Simulation summary

formula  space group  case  method  remark  result  measured
P-4m2 AlInAs2(100) [zincblende (110)] on Fd-3m Lu2Ti2O7(110)  -  -  r2SCAN+rVV10 with HSE06 band edges  -  E_v(AlInAs2) - E_v(Lu2Ti2O7) 1.99 eV; E_c(AlInAs2) - E_c(Lu2Ti2O7) -0.880 eV  -
HfV on top of Al2O3  -  -  r2SCAN  a learned potential made the glass; this method failed a lab check: effective work function on HfO₂  gate electrode EWF 3.62 eV  -
CaLa5S8  I-4, #82  -  r2SCAN  -  bulk modulus B_0 72 GPa  -
C2/m Pt3Si(110) on P63mc GaN(10-10)  -  -  r2SCAN+rVV10 with HSE06 band edges  this method failed a lab check: a barrier's change between two metals on one substrate  n-type Schottky barrier height 1.62 eV; p-type Schottky barrier height 1.58 eV  -
Sn(101)/ML WS2  -  -  r2SCAN+rVV10 with HSE06 band edges  this method failed a lab check: a barrier's change between two contacts, against spectra  n-type Schottky barrier height 0.506 eV; p-type Schottky barrier height 1.56 eV  -
Mo0.25W0.75S2 on WSe2  -  -  r2SCAN+rVV10  -  E_bind 17.7 meV/Å^2; interlayer separation 3.50 Å; interface dipole potential step 0.0200 eV  -
P42/nmc HfO2(001)/I-42d MgSiAs2(001)  -  -  r2SCAN+rVV10 with HSE06 band edges  -  E_v(HfO2) - E_v(MgSiAs2) -3.51 eV; E_c(HfO2) - E_c(MgSiAs2) 1.03 eV  -
bilayer Mo6AgTe6  -  -  r2SCAN+rVV10  this method failed a lab check: work of separation  energy per unit area required to separate the layers 0.344 J/m^2  -
Ti3V2Ge3  P63/mcm, #193  (10-12) facet  r2SCAN  -  workfunction 4.3 eV  -
Pnma BiF3(100)/Fm-3m GeTe(111)  -  -  r2SCAN+rVV10 with HSE06 band edges  -  E_v(BiF3) - E_v(GeTe) -4.53 eV  -
P6/mmm TiB2(10-12)/I-43m Ca4Al6O13(100) interface  -  -  r2SCAN+rVV10  this method failed a lab check: work of separation  work per unit area to separate the interface into two free surfaces 1.89 J/m^2  -
Pmmn CuTe(001)/P42/mnm MgF2(110) interface  -  -  r2SCAN+rVV10  -  shortest nearest-neighbour distance across the interface 3.14 Å; interfacial dipole energy -0.0922 eV  -
PdSe2/ZrSeS bilayer  -  -  HSE06 with r2SCAN's spin-orbit shift  -  theoretical band gap E_g of ZrSeS 1.38 eV; theoretical band gap E_g of PdSe2 2.25 eV  -
CH/ZrSeS bilayer  -  -  HSE06 with r2SCAN's spin-orbit shift  unreliable, as it has next to no gap  theoretical band gap E_g of ZrSeS 1.38 eV; theoretical band gap E_g of CH 4.32 eV  -
Pm-3m LaAlO3(100) on Fm-3m RbI(100)  -  -  r2SCAN+rVV10 with HSE06 band edges  -  E_v(LaAlO3) - E_v(RbI) 0.290 eV; E_c(LaAlO3) - E_c(RbI) 0.553 eV  -
F-43m ZnSe(110)/R-3m B(11-20), coincidence cell 2  -  -  r2SCAN+rVV10 with HSE06 band edges  -  E_v(ZnSe) - E_v(B) -1.23 eV; E_c(ZnSe) - E_c(B) -0.936 eV  -
Cmcm HfSi2(010) on I-42m Cu2ZnGeSe4(001)  -  -  r2SCAN+rVV10 with HSE06 band edges  this method failed a lab check: a barrier's change between two metals on one substrate  n-type Schottky barrier height 0.314 eV; p-type Schottky barrier height 0.481 eV  -
Na2Cd3F8  R-3m, #166  -  r2SCAN  -  mean atomic volume 16 Å³ per atom  -
C2/m Lu2Si2O7(110) covered by P42/mnm IrO2(110)  -  -  r2SCAN+rVV10 with HSE06 band edges  this method failed a lab check: a barrier's change between two metals on one substrate  n-type Schottky barrier height 4.45 eV; p-type Schottky barrier height 2.28 eV  -
Ca5Ga2As6  Pbam, #55  -  r2SCAN  -  G 37 GPa; elastic modulus (E) 91 GPa  -
R-3m CdCN2(01-12)/P42/nmc ZrO2(100) interface  -  -  r2SCAN+rVV10  -  work per unit area to separate the interface into two free surfaces 1.71 J/m^2; shortest nearest-neighbour distance across the interface 2.29 Å; interfacial dipole energy 0.0999 eV  -
TaGe2  P6222  -  r2SCAN+rVV10  -  mean atomic volume 16 Å³ per atom  volume 15.79 Å³/atom (diffraction)
I-4 Ni3P(110)/Cmcm ZrSi(111) interface  -  -  r2SCAN+rVV10  -  work per unit area to separate the interface into two free surfaces 2.77 J/m^2; shortest nearest-neighbour distance across the interface 2.17 Å; V_CPD 0.693 eV  -
La0.5Si0.5O1.27N0.32 gate dielectric on GaN  -  -  r2SCAN  a learned potential made the glass  dielectric layer mass density 4.62 g/cm³; high-frequency dielectric constant of the insulator 3.52  -
P-3m1 SnSe2(0001)/Cmcm KCuO2(010)  -  -  r2SCAN+rVV10 with HSE06 band edges  -  E_v(SnSe2) - E_v(KCuO2) 0.277 eV; E_c(SnSe2) - E_c(KCuO2) -1.40 eV  -
I41/a BaAu2O4(110)/R-3c Al2O3(01-12) interface  -  -  r2SCAN+rVV10  -  work per unit area to separate the interface into two free surfaces 1.57 J/m^2; shortest nearest-neighbour distance across the interface 1.80 Å; interfacial dipole energy 0.0203 eV  -
junction between β-(Al0.25Ga0.75)2O3 and β-AlIn0.25Ga0.75O3, coherently strained to (001)-oriented β-AlIn0.25Ga0.75O3  -  -  a dielectric-dependent hybrid+SOC  -  E_c(β-AlIn0.25Ga0.75O3) - E_c(β-(Al0.25Ga0.75)2O3) 0.149 eV; theoretical band gap E_g of β-(Al0.25Ga0.75)2O3 5.47 eV; theoretical band gap E_g of β-AlIn0.25Ga0.75O3 5.75 eV  -
Pnma BaI2(101)/P2/c InTaO4(010) interface  -  -  r2SCAN+rVV10  -  work per unit area to separate the interface into two free surfaces 0.633 J/m^2; shortest nearest-neighbour distance across the interface 2.64 Å; interfacial dipole energy -0.704 eV  -
Zn3TeS2  Cc, #9  -  G0W0@r2SCAN (with r2SCAN's spin-orbit coupling added)  -  minimum vertical band gap from one-shot GW with spin-orbit coupling 2.80 eV; theoretical E_g,dir − E_g (G0W0+SOC) 0.00 eV  -
P-3m1 La2O2Se(0001)/Fm-3m GeTe(100) interface, coincidence cell 2  -  -  r2SCAN+rVV10  -  work per unit area to separate the interface into two free surfaces 0.648 J/m^2; shortest nearest-neighbour distance across the interface 1.84 Å; interfacial dipole energy -1.11 eV  -
Fm-3m Na2O(110)/Fd-3m MgSc2S4(110) interface  -  -  r2SCAN+rVV10  -  work per unit area to separate the interface into two free surfaces 1.04 J/m^2; shortest nearest-neighbour distance across the interface 1.86 Å; interfacial dipole energy -0.549 eV  -
Pnma LaAsTe(101) covered by R-3m Bi(01-15)  -  -  r2SCAN+rVV10 with HSE06 band edges  this method failed a lab check: a barrier's change between two metals on one substrate  n-type Schottky barrier height 0.200 eV; p-type Schottky barrier height 0.255 eV  -